When Bi2Ge3O9 in P63/m is calculated with AM05, the lattice constant a is 7.005 Å and the lattice constant c is 10.070 Å. Measurements on it find a = 7.006, c = 9.786 Å (diffraction).
When FeB-type HfSi is calculated with HSE06, the lattice constant a is 6.885 Å, the lattice constant b is 3.741 Å and the lattice constant c is 5.235 Å. In experiments on it, a = 6.889, b = 3.772, c = 5.223 Å (diffraction, on the paper's own axes).
When orthorhombic FeSe$_{2}$ is calculated with vdW-DF-cx, the lattice constant a is 4.759 Å, the lattice constant b is 5.727 Å and the lattice constant c is 3.558 Å. In the lab, it shows a = 4.804, b = 5.784, c = 3.586 Å (diffraction, on the paper's own axes).
When MgZn2-type Fe$_{2}$Sc is calculated with r2SCAN, the lattice constant a is 4.984 Å and the lattice constant c is 8.129 Å. In the lab, it shows a = 4.953, c = 8.093 Å (C14 MgZn2 type, polycrystal, X-ray diffraction).
We ran revPBE+D3 on orthorhombic Ca$_{2}$Ge and found that its lattice constant a is 7.369 Å, its lattice constant b is 4.808 Å and its lattice constant c is 8.942 Å. Experiment gives it a = 7.734, b = 4.834, c = 9.069 Å (diffraction, on the paper's own axes).
When Zr2SnC MAX phase in P63/mmc is calculated with rVV10, the lattice constant a is 3.405 Å and the lattice constant c is 14.736 Å. Experiment gives it a = 3.358, c = 14.57 Å (211 MAX phase).
We ran r²SCAN+D3 on triclinic B$_{4}$K$_{2}$O$_{7}$ in P-1, #2 and found that its lattice constant a is 6.474 Å, its lattice constant b is 9.510 Å, its lattice constant c is 10.355 Å, its cell angle α is 89.48 degrees, its cell angle β is 77.23 degrees and its cell angle γ is 78.73 degrees.
We ran SCAN on monoclinic InKSe$_{2}$ in C2/c, #15 and found that its lattice constant a is 11.503 Å, its lattice constant b is 11.516 Å, its lattice constant c is 15.654 Å and its cell angle β is 100.66 degrees.
We ran PBE+D3 on antifluorite K2O in Fm-3m and found that its lattice constant a is 6.363 Å. In the lab, it shows a = 6.449 Å (antifluorite).
When beta-K$_{2}$O$_{4}$S is calculated with rev-vdW-DF2, the lattice constant a is 7.454 Å, the lattice constant b is 5.743 Å and the lattice constant c is 10.046 Å. Measurements on it find a = 7.456, b = 5.776, c = 10.08 Å (diffraction, on the paper's own axes).
When monoclinic CoP$_{2}$ in P2$_{1}$/c, #14 is calculated with revPBE, the lattice constant a is 5.564 Å, the lattice constant b is 5.568 Å, the lattice constant c is 5.637 Å and the cell angle β is 114.32 degrees. Experimentally, it has a = 5.55, b = 5.54, c = 5.61 Å (powder, on the paper's own axes).
We ran RPBE on Sc2Co in I4/mcm and found that its lattice constant a is 6.371 Å and its lattice constant c is 5.692 Å. Experiment gives it a = 6.375, c = 5.616 Å (CuAl2 type).
When rhombohedral O$_{4}$SiZn$_{2}$ in R-3, #148 is calculated with AM05, the lattice constant a is 13.991 Å and the lattice constant c is 9.302 Å. Measurements on it find a = 13.96, c = 9.35 Å (S1_3 type).
When tetragonal Cs$_{5}$P$_{5}$Se$_{12}$ in P-4, #81 is calculated with r²SCAN+D4, the lattice constant a is 14.006 Å and the lattice constant c is 7.569 Å. Experiment gives it a = 13.968, c = 7.546 Å (292 K, diffraction).
We ran optB86b-vdW on rock-salt LaTe in Fm-3m and found that its lattice constant a is 6.439 Å. Experimentally, it has a = 6.436 Å (diffraction).
We ran HSEsol on filled skutterudite CeP$_{12}$Ru$_{4}$ and found that its lattice constant a is 7.973 Å. Measurements on it find a = 8.038 Å (filled skutterudite).
When tetragonal Si$_{3}$V$_{5}$ in I4/mcm, #140 is calculated with r²SCAN-L, the lattice constant a is 9.357 Å and the lattice constant c is 4.706 Å. As measured, it has a = 9.428, c = 4.75 Å (T1, tetragonal).
When orthorhombic CsDyTe$_{3}$Zn in Cmcm, #63 is calculated with vdW-DF3-opt2, the lattice constant a is 4.371 Å, the lattice constant b is 16.632 Å and the lattice constant c is 11.566 Å. In the lab, CsDyTe3Zn (Cmcm) shows a = 4.384, b = 16.709, c = 11.619 Å (153 K, diffraction, on the paper's own axes).
When zinc-blende BeSe is calculated with PBE, the lattice constant a is 5.178 Å. In the lab, it shows a = 5.14 Å (cF8).
We ran vdW-DF2 on cervantite (O$_{2}$Sb) and found that its lattice constant a is 5.676 Å, its lattice constant b is 4.998 Å and its lattice constant c is 12.170 Å. When it is measured, a = 5.436, b = 4.81, c = 11.76 Å (diffraction, on the paper's own axes).
We ran r2SCAN on orthorhombic alpha-CCuNS and found that its lattice constant a is 6.573 Å, its lattice constant b is 10.957 Å and its lattice constant c is 7.131 Å. Experimentally, it has a = 6.662, b = 10.994, c = 7.224 Å (diffraction, on the paper's own axes).
When wurtz-stannite AgCd$_{2}$GaS$_{4}$ is calculated with HSEsol, the lattice constant a is 8.092 Å, the lattice constant b is 6.867 Å and the lattice constant c is 6.564 Å. In experiments on it, a = 8.139, b = 6.939, c = 6.601 Å (on the paper's own axes).
When half-Heusler NiSnTi is calculated with PBEsol, the lattice constant a is 5.868 Å. In the lab, it shows a = 5.93 Å (half-Heusler, MgAgAs type).
When spinel Cr$_{2}$S$_{4}$Zn in Fd-3m, #227 is calculated with r²SCAN-L, the lattice constant a is 9.997 Å. In the lab, Cr2S4Zn (Fd-3m) shows a = 9.988 Å (spinel).